Computed values

When ordered Cd₀.₅Zn₀.₅Se (space group R3m, No. 160) is calculated with LDA, the softest optical mode frequency at q = 0 (negative if unstable) is 36.74 cm⁻¹.

We ran EAM (force field) on AgCuAl (space group P3m1) and found that its average volume per atom is 15 A^3/atom.

When CrTi6C4Al (space group P-6m2) is calculated with PET-OMat-S (machine-learned potential), the bulk elastic modulus is 181 GPa.

We ran LAK on Pt (at p = 4 GPa) and found that its average volume per atom is 16 A^3/atom. When Pt (Fm-3m) at ambient pressure is measured, the volume is 15.09 Å³/atom (diffraction).

We ran PBEsol on TaW5Mo2 (space group Pm) (+2% biaxial strain in the (010) plane) and found that its longest W bond length in the first coordination shell is 2.845 Å and its strain along the (010) plane normal is -1.674 %.

When cubic Ag2O (space group Pn-3m) is calculated with MACE-MPA-0+D3(BJ) (machine-learned potential), the softest optical mode frequency at q = 0 (negative if unstable) is 27.19 cm⁻¹.

We ran PET-MAD-S 1.6 (machine-learned potential) on ordered Cs₀.₆K₀.₄Cl (space group P4/mmm, No. 123) and found that its elastic stiffness coefficient c44 is 3.38 GPa.

We ran r2SCAN on Ca6As3Br2Cl (space group P31m) and found that its lattice constant a is 7.595 Å, its lattice parameter c is 7.499 Å, its density ρ is 2.928 g cm⁻³ and its mean NN distance is 2.875 Å.